When SiGe in P3m1 (+2.4% uniaxial strain along [11-20]) is calculated with DFT-PBEsol (remark: without LO-TO splitting), the ω_max(Γ) is 472 cm⁻¹. In experiments on Si0.5Ge0.5 (diamond-type random alloy, Fd-3m), the highest zone-centre phonon is 490 cm⁻¹ (film, 300 K, Raman scattering).

We ran DFT-PBE on Pb₂ZrSnO₆ (lead zirconium tin oxide) in R3m, rhombohedral (remark: doubtful) and found that its hole eff. mass (directional harmonic avg.) is 1.001 m0.

When Ba3SrTa2O9 in P-3m1 (-0.8% biaxial strain in the (11-20) plane) is calculated with DFT (r2SCAN), the effective mass of electrons is 0.71 m0.

We ran HSEsol on a two-dimensional crystal of ordered In₀.₅Ga₀.₅S (+2% biaxial strain in its plane) and found that its calculated band gap E_g is 2.2 eV.

When Al4NPAs2 in R3m (at 6 GPa) is calculated with B3LYP, the calculated band gap E_g is 1.0 eV.

When C2 Si1 Ti1 in P6₃mc, hexagonal (on the lattice of ZrSiC2) is calculated with DFT-PBEsol, the average nearest-neighbor distance ⟨d_NN⟩ is 2.007 angstrom and the mean distance between the titanium site and the 4 closest atoms is 2.094 angstrom.

We ran DFT-PBEsol on Ge1 Ni3 Pt1 Si3 in Pm, monoclinic (+2.4% uniaxial strain along [010], other dimensions held) and found that its average nearest-neighbor distance ⟨d_NN⟩ is 2.329 angstrom, its minimum first-shell distance around Pt is 2.372 angstrom and its longest Pt bond length in the first coordination shell is 2.786 angstrom.

When CrReO6 in P4mm is calculated with PET-OMAD-S (machine-learned potential), the atomic volume is 13 A^3/atom.

When B1 P1 S4 in I222, orthorhombic is calculated with rev-vdW-DF2, the minimum optical phonon frequency ω_min at the Γ point (imaginary modes negative) is 86.27 cm⁻¹.

We ran PET-OMat-S (machine-learned potential) on Sr₆Ru₂ZnO₁₂ (strontium ruthenium zinc oxide) in C2/m, monoclinic (+0.75% biaxial strain in the (001) plane) and found that its atomic volume is 14 A^3/atom.

We ran DFT-PBE on NbTa₂Si₆ (niobium tantalum silicide) in C222, orthorhombic and found that its formation enthalpy is -0.5 eV atom⁻¹.

When NaLaHf2O6 in Fm-3m is calculated with hybrid DFT (HSE06), the calculated band gap E_g is 4.6 eV.

When L12 Cu₃Pd is calculated with r²SCAN+rVV10, the calculated band gap E_g is 0.0 eV. Experiment gives Cu3Pd (Fm-3m) a band gap of 0 eV (a metal, no gap).

When WRe in Cmmm (-1% biaxial strain in the (100) plane) is calculated with EAM (force field), the minimum optical phonon frequency ω_min at the Γ point (imaginary modes negative) is 123.4 cm⁻¹.

We ran DFT-PBE on La₂YAlO₆ (lanthanum yttrium aluminum oxide) in P4/mmm, tetragonal (at 5 GPa) and found that its atomic volume is 13 A^3/atom.

When Na2 O1 Te1 in P31m, trigonal is calculated with rSCAN, the calculated band gap E_g is 0.4 eV.

We ran GFN1-xTB (tight binding) on ordered GaP₀.₅As₀.₅ in P3m1, trigonal (+1.6% biaxial strain in the (0001) plane) (remark: without LO-TO splitting) and found that its ω_max(Γ) is 297 cm⁻¹.

When C1 N2 Zr3 in P-3m1, trigonal is calculated with SCAN, the formation enthalpy is -1.7 eV atom⁻¹.

We ran DFT (r2SCAN) on a two-dimensional crystal of Mo1 Se1 Te1 and found that its ionization potential is 5.2 eV.

When 1T-ZrSe₂ in P-3m1, trigonal is calculated with GFN1-xTB (tight binding) (remark: doubtful: it relaxed to a cell whose proportions differ from the given one's by over 8%), the atomic volume is 24 A^3/atom.

We ran RPBE on a two-dimensional crystal of AgBiCl₄ (silver bismuth chloride) and found that its ionization potential is 6.6 eV.

When intermetallic ScNbMo₂Fe₂ in Imm2, orthorhombic is calculated with DFT-PBEsol, the longest Nb bond length in the first coordination shell is 3.128 angstrom.

When HfSnO₄ (hafnium tin oxide) in Cmmm, orthorhombic is calculated with DFT (LDA), the atomic volume is 12 A^3/atom.

We ran optB88-vdW on Sr₂ZrTiO₆ (strontium zirconium titanium oxide) in I4/m, tetragonal (at 3 GPa) and found that its calculated E_g^dir is 2.847 eV.